With DFT (PBEsol), we obtain for tetragonal Zr$_2$TaC$_3$ (P4/nmm, tetragonal) a DOS within ~0.4 eV of E$_F$ of 0.239 states/eV per atom.
With DFT (PBEsol), we obtain for gamma′-Ni3Al (Pm-3m) a DOS within ~0.4 eV of E$_F$ of 0.955 states/eV per atom, a DOS spin polarization near E$_F$ of -24.21 % and a maximum atom-resolved spin moment of 0.250 μB. Experiment gives it an ordered moment of 0.075 μB (cubic Cu3Au type (L1_2), for Ni, magnetisation).
Calculations on tetragonal Al$_6$Cu$_2$RhPt$_3$ (I4mm, tetragonal) (+1% biaxial strain in the (001) plane) with r2SCAN+D3(BJ) yield a DOS within ~0.4 eV of E$_F$ of 0.329 states/eV per atom, an E$_{strain}$ of 1.504 meV per atom and a mean in-plane stress (negative in compression) of 2.007 GPa.
Calculations on tetragonal Ag$_8$ScZr (P4/m, tetragonal) with r2SCAN+SOC yield a DOS within ~0.4 eV of E$_F$ of 0.270 states/eV per atom and a mixing energy relative to ZrAg$_4$ and ScAg$_4$ in the I4/m structure of -9.133 meV per atom.
With DFT (PBEsol), we obtain for cubic In$_4$PdNi$_3$ (Im$\bar{3}$m, cubic) a DOS within ~0.4 eV of E$_F$ of 0.462 states/eV per atom, a frequency of the highest optical mode at Γ in the computed cell of 210.4 1/cm and a mixing energy relative to PdIn and NiIn in the Pm$\bar{3}$m structure of 22.68 meV per atom.
Calculations on monoclinic PtNb$_2$Ta$_2$ (Cm, monoclinic) with DFT (PBEsol) yield a DOS within ~0.4 eV of E$_F$ of 0.804 states/eV per atom, a G$_{VRH}$ of 79.45 GPa, a polycrystalline Young's modulus (Hill) of 212.7 GPa, a frequency of the highest optical mode at Γ in the computed cell of 238.9 1/cm, a mixing energy relative to Ta$_4$Pt and Nb$_4$Pt in the I4/m structure of -1.528 meV per atom and a Poisson's ratio from the Hill-averaged bulk and shear moduli of 0.339.
Calculations on orthorhombic Ga$_3$CdCa (F222, orthorhombic) with vdW-DF3-opt2 yield a DOS within ~0.4 eV of E$_F$ of 0.249 states/eV per atom.
With MS0, we obtain for Nb5WC3N3 (P3m1) a DOS within ~0.4 eV of E$_F$ of 0.341 states/eV per atom.
With hybrid DFT (HSE06), we obtain for trigonal W$_2$V$_3$Nb (P3m1, trigonal) a DOS within ~0.4 eV of E$_F$ of 0.819 states/eV per atom, a frequency of the highest optical mode at Γ in the computed cell of 303.3 1/cm and a mixing energy relative to V$_2$W and Nb$_2$W in the P$\bar{3}$m1 structure of 37.79 meV per atom.
With HSEsol, we obtain for LiSe8 (C2/m) a DOS within ~0.4 eV of E$_F$ of 0.249 states/eV per atom.
Calculations on rhombohedral HgCd$_3$Sb$_4$As$_4$ (R3m, rhombohedral) (+4.5% biaxial strain in the (0001) plane, other dimensions held) with DFT (PBEsol) yield a DOS within ~0.4 eV of E$_F$ of 0.396 states/eV per atom and a mean in-plane stress (negative in compression) of 3.664 GPa.
Calculations on MgGaP (P4/nmm) with BEEF-vdW yield a DOS within ~0.4 eV of E$_F$ of 0.339 states/eV per atom.
With DFT (PBEsol), we obtain for monoclinic Sn$_2$GeSi$_6$C (Cm, monoclinic) a DOS within ~0.4 eV of E$_F$ of 0.098 states/eV per atom, a frequency of the highest optical mode at Γ in the computed cell of 563.6 1/cm and a mixing energy relative to Ge$_3$Si$_6$C and Sn$_3$Si$_6$C in the Cm structure of 44.09 meV per atom.
Calculations on monoclinic BiSc$_6$SbPS$_3$ (C2, monoclinic) with SCAN yield a DOS within ~0.4 eV of E$_F$ of 0.414 states/eV per atom.
Calculations on tetragonal Ag$_2$Zr$_8$InMg (I4/mmm, tetragonal) with HISS yield a DOS within ~0.4 eV of E$_F$ of 0.491 states/eV per atom.
Calculations on orthorhombic Sn$_3$PdBa (Fmm2, orthorhombic) with optB88-vdW yield a DOS within ~0.4 eV of E$_F$ of 0.401 states/eV per atom.